Computed values

With DFT-PBE, we obtain for Si2GeN4 (space group P21/m) (+2% uniaxial strain along [100]) (remark: doubtful: it includes the strain energy of another functional's geometry) a total energy per atom referenced to zero strain of -1.891 meV per atom.
With DFT-PBE, we obtain for monoclinic Sc5InN6 (space group C2/m) (remark: doubtful: it includes the strain energy of another functional's geometry) a formation enthalpy of -1.54 eV per atom.
Calculations on rhombohedral Ga2LuAlO6 (space group R3) with DFT-PBE yield a theoretical bandgap of 3.27 eV.
With DFT (LDA), we obtain for monoclinic ordered W0.5Mo0.5Te2 (space group P21/m) ((001) in-plane biaxial strain of +2.4%) a theoretical bandgap of 0.00 eV.
With DFT-r2SCAN, we obtain for tetragonal Th2Ag (space group I4/mcm) (remark: without LO-TO splitting) a highest optical phonon frequency at Γ of 149 cm⁻¹.
With DFT (LDA), we obtain for cubic CeZrNi4 (space group F-43m) (+2% uniaxial deformation along [111]) an average volume per atom of 13.8 Å³ per atom.
With r2SCAN+rVV10, we obtain for NiPS3 (space group C2/m) (-1% biaxial strain in the (001) plane) a hole eff. mass (directional harmonic avg.) of 0.985 m_0, a highest spin magnetic moment among all atomic sites of 1.343 Bohr magnetons, a total energy per atom referenced to zero strain of 2.373 meV per atom and a direction-averaged in-plane stress σip (positive for tension) of -1.967 GPa. Experimentally, unstrained NiPS3 (monoclinic layered honeycomb, C2/m) has an ordered moment of 1.05 μB (for Ni, quoted from earlier experiment).
Calculations on VMo2C3 (space group P-6m2) (on the lattice of TaMo2C3) with DFT-PBEsol yield a total magnetic moment per atom of 0.00 μB per atom.